crystal; space group; system; functional; remark; average volume per atom [A^3/atom]; expt.
AgCu6Ge; P-6m2; -; LDA; -; 12.1; -
KNaCa2Br6; R3; -; PBEsol; -; 32.4; -
ScHfV2P2; I4mm; -; OFR2; -; 14.9; -
RuO2; P42/mnm; biaxial ε∥ = +1%, (110) plane; MACE-MPA-0 (machine-learned potential); -; 11.1; unstrained RuO2 (P42/mnm): volume = 10.46 Å³/atom (diffraction)
PdPtBr6; R-3; -; PET-OMat-S (machine-learned potential); -; 27.1; -
BaCu2In; R-3m; -; optB88-vdW; -; 25.1; -
LaCuOS; Cmme; -; vdW-DF2; -; 19.8; LaCuOS (P4/nmm): volume = 17.00 Å³/atom (diffraction)
Sn3SiGe4; R3m; -; HSE06; -; 26.9; -
ordered Sc2Te2.5Se0.5; C2; -; AM05; -; 28.7; -
ordered Mg0.25Cd0.75Te; Pmm2; -; HISS; -; 34.4; -
RbSnSb; R3m; -; PBEsol; -; 38.1; -
In4Al3As2Sb5; R3m; -; r²SCAN; -; 30.7; -
Ba6STeSe4; C2/m; -; PBEsol; -; 35.6; -
PdPt5Ag2; Immm; uniaxial [001] strain of +1.6%; r²SCAN; -; 15.6; -
La4SnSe2S; I4/mmm; -; HSE06; -; 29.3; -
MnCoTe; F-43m; +1.5% uniaxial strain along [111]; PET-OMat-S (machine-learned potential); -; 17.0; -
In2BiSe; R-3m; -; r²SCAN; -; 27.9; -
Sn2PtS3Se3; P3m1; -; LDA; doubtful: it relaxed to a cell whose proportions differ from the given one's by over 8%; 21.4; -
Cu2ZnGeS2Te2; Fmm2; under 4 GPa; PET-OMat-S (machine-learned potential); -; 21.9; -
KNaTl2I4; P2/m; -; mBEEF; -; 43.2; -
CdZnSn2O6; R3; -; PBEsol; -; 12.1; -
NaSrP; F-43m; -; TM; -; 28.2; -
MgZnSe2; R-3m; -; PBEsol; -; 19.3; -
Hg2I4BrCl; P1; -; r2SCAN+D3(BJ); -; 37.7; -
RhAl5; P-62m; -; r²SCAN; -; 14.9; -
Pt2Si; P-62m; -; PBEsol; -; 14.4; Pt2Si (I4/mmm): volume = 15.49 Å³/atom (diffraction)
ordered Sn0.125Si0.875; P3m1; biaxial ε∥ = +1.2%, (0001) plane; GFN1-xTB (tight binding); -; 23.5; -
NbWAu2; Pmmm; -; AM05; -; 16.3; -
NaGeH; P21/m; -; AM05; -; 17.7; -
YTlGeCl6; P312; -; PBEsol; -; 30.7; -
Ga8Sb7P; F-43m; -; PBEsol; -; 27.4; -
Ga3B2P3Sb2; R3m; -; HSE06; -; 19.6; -